DFT results

compound; space group; case; functional; remark; result; measured
HfNi3PtSi; P3m1, #156; -; vdW-DF2; doubtful: it includes the strain energy of another functional's geometry; energy of formation -0.25 eV per atom; -
cubic Na3PS4; -; -; DFT-LDA; -; "shear modulus (Hill average) 14.87 GPa; Young's modulus (Hill average) 38.72 GPa; elastic constant C11 61.00 GPa; elastic constant C12 18.34 GPa; elastic constant C44 11.64 GPa"; -
orthorhombic GeS; Pnma; +3% biaxial strain in the (100) plane; DFT-LDA; -; computed smallest direct gap 1.364 eV; unstrained GeS (Pnma): smallest direct gap 1.7 eV (single crystal, 20 K, photoreflectance)
MoO6Tl2; P-31m, #162; -; DFT (PBEsol); doubtful; static permittivity 118.0; -
GeSiSn2; Cm, #8; -0.8% uniaxial deformation along [100]; DFT (PBE); -; volume 28.6 Å³ per atom; -
cubic double perovskite CoO6Pb2Te; -; +1% equibiaxial strain in (001); DFT (PBE); not the ground state; net moment 0.30 μB per atom; -
Ti2AlC MAX phase; P63/mmc; -; r2SCAN meta-GGA; -; "density 4.031 g/cm³; mean distance to the nearest neighbour 2.300 Å; lattice constant a 3.058 Å; lattice constant c 13.71 Å; mean distance from the Ti site to its 3 nearest neighbours 2.106 Å"; density 4.1 g/cm³ (211 MAX phase), a = 3.04, c = 13.6 Å (powder, XRD)
WZ InP; -; -; HSE06 hybrid DFT; -; computed band gap 1.43 eV; InP (P63mc): band gap 1.42 eV (nanostructure, 300 K, photoluminescence)
Bi2LaO6Ru; R3, #146; -; PET-OMat-S (machine-learned potential); -; "elastic constant C11 133.0 GPa; elastic constant C12 130.1 GPa; elastic constant C13 75.74 GPa; elastic constant C33 109.7 GPa; elastic constant C44 27.46 GPa"; -
Sr2TiNbO6; I4/m; -; DFT (PBEsol); -; volume 12.4 Å³ per atom; -
Sn2GeSe6; P-31m; at 4.5 GPa; SevenNet-0+D3(BJ) (machine-learned potential); -; volume 22.3 Å³ per atom; -
B6Sb; R-3m, #166; -; DFT (PBEsol); -; "lowest optical phonon at the zone centre (negative if imaginary) 157.6 cm⁻¹; mean electronic relative permittivity 8.554; long-wavelength refractive index (mean over directions) 2.925; birefringence (extraordinary less ordinary index) 0.102"; -
CdO2Sn; I4mm, #107; -; MACE-MPA-0 (machine-learned potential); -; volume 18.8 Å³ per atom; -
GaIn3Te4; P3m1, #156; -1% equibiaxial strain in (0001); PBE+D3(BJ); -; "energy relative to the unstrained cell 1.613 meV/atom; mean in-plane stress, positive in tension -0.671 GPa"; -
Se4SnZr; Cmmm, #65; -; PET-OMat-S (machine-learned potential); without LO-TO splitting; top optical phonon 222 cm⁻¹; -
MgO2Zn; P3m1, #156; P3m1 chemical order, 50% hetero-pairs; HSE06 hybrid DFT; -; computed band gap 3.61 eV; Mg0.5Zn0.5O (alloy): band gap 4.5 eV (film)
Co7Rh; Fmmm, #69; -; DFT (PBEsol); -; net moment 1.55 μB per atom; -
ClFRb2; P4/mmm, #123; -; MS2; -; mean electron mass 0.49 electron masses; -
VO2; Fm-3m; -; PET-OMat-S (machine-learned potential); -; "shear modulus (Hill average) 131.6 GPa; Young's modulus (Hill average) 338.2 GPa; elastic constant C11 599.5 GPa; elastic constant C12 94.27 GPa; elastic constant C44 82.33 GPa; Poisson's ratio (Hill average) 0.285"; -
Pb3ZrNb2O9; P4mm; +1.6% uniaxial strain along [001]; DFT (PBEsol); -; mean transverse strain -0.438 %; -
C2MoZr; P4/mmm, #123; +0.75% uniaxial deformation along [001]; PET-OMAD-S (machine-learned potential); -; volume 11.4 Å³ per atom; -
GeSi; Pm, #6; -2% uniaxial deformation along [001]; GFN1-xTB (tight binding); -; lowest optical phonon at the zone centre (negative if imaginary) 54.58 cm⁻¹; -
Bi2SbS3; P-3m1; at 2 GPa; PET-OMat-S (machine-learned potential); -; volume 23.8 Å³ per atom; -
CuIrLu4Zn2; R-3m, #166; -; r2SCAN meta-GGA; -; volume 19.6 Å³ per atom; -
cubic CsPbBr3; Pm-3m; -; HSE06@PBE; doubtful: the k-mesh, or the interpolation on it, may be too coarse; computed smallest direct gap 2.379 eV; -
SiSn; P-3m1, #164; -; revTPSS; -; mean Fermi velocity 4.960 10⁵ m/s; -
GeP2Sn; I-42d, #122; -; DFT (PBEsol); -; density of states within about 0.2 eV of the Fermi level 0.286 states/eV per atom; -
Nb2O5; I4/mmm, #139; -; HSE06@PBE; -; computed band gap 2.89 eV; Nb2O5 (amorphous): band gap 3.4 eV
HfO9Pb3Zr2; P3m1, #156; +1.5% equibiaxial strain in (0001); DFT (PBEsol); -; strain normal to the (0001) plane -1.323 %; -
In3Ga2AlN6; P3m1; -; GFN1-xTB (tight binding); -; lowest optical phonon at the zone centre (negative if imaginary) 39.27 cm⁻¹; -
HfO2; P3121, #152; under +1.5% shear between [11-20] and [1-100]; HSE06@PBE; -; computed smallest direct gap 6.123 eV; unstrained HfO2 (phase not stated): smallest direct gap 5.9 eV
L12 Pd3Ti; -; -; DFT (PBE); doubtful; "density of states within about 0.2 eV of the Fermi level 0.369 states/eV per atom; mean Fermi velocity 2.374 10⁵ m/s"; -